First-principles data

GGA-PBEsol run on GaScAl2O6 [R3], +2% biaxial strain in the (0001) plane (remark: doubtful) finished: energy difference ΔE with respect to the unstrained lattice = 10.79 meV per atom
GW (G0W0 from LDA) run on CsCl-type rubidium chloride finished: calculated min. direct gap = 7.835 eV; vs expt.: RbCl (NaCl type, Fm-3m): band gap = 8.2 eV
GGA-PBE run on Cd4SSe2Te [Pm], +1.5% uniaxial strain along [010] finished: calculated min. direct gap = 0.301 eV
r²SCAN run on yttrium silver germanide (YAgGe) [P-62m], -3% uniaxial strain along [11-20] finished: average strain perpendicular to the loading direction = 0.799 %
GGA-PBE run on SnSi2CGe2 [Cm], +1.2% biaxial strain in the (001) plane finished: cell volume per atom = 19.6 A^3/atom
GGA-PBEsol run on lanthanum iron phosphide (LaFe4P12) [Im-3], +0.5% biaxial strain in the (001) plane finished: ρ = 5.211 g/cm3, mean NN distance = 2.271 Å, shortest center-to-vertex distance in the Fe coordination polyhedron = 2.223 Å, maximum first-shell bond length around iron = 2.232 Å, out-of-plane strain normal to (001) = -0.228 %; vs expt.: unstrained LaFe4P12 (Im-3): density = 5.08 g/cm³ (X-ray density, X-ray diffraction)
PET-OMAD-S (machine-learned potential) run on Os2AuZn4Ga [R-3m] (remark: without LO-TO splitting) finished: top zone-centre optical mode = 207 cm^-1
r²SCAN run on Ni3B [Pnma], at 12 GPa finished: calculated bandgap energy = 0.00 eV; vs expt.: Ni3B (Pnma) at ambient pressure: band gap = 0 eV (a metal, no gap)
LDA run on HgGeS2, sheet (remark: doubtful) finished: work function φ = 5.81 eV
GGA-PBEsol run on rock-salt yttrium mononitride [Fm-3m], -0.8% biaxial strain in the (001) plane (remark: doubtful: the gap is so narrow that the bands may be crossed or inverted) finished: calculated min. direct gap = 0.384 eV; vs expt.: unstrained YN (Fm-3m): smallest direct gap = 1.45 eV (powder, optical absorption edge)
GGA-PBE run on willemite-II trisilicon tetranitride finished: static dielectric constant ε_0 = 9.4; vs expt.: Si3N4 (phase not stated): static permittivity = 7.5 (300 K)
GGA-PBEsol run on KCd4P3 [R-3m], +3% biaxial strain in the (0001) plane, other dimensions held (remark: without LO-TO splitting) finished: top zone-centre optical mode = 267 cm^-1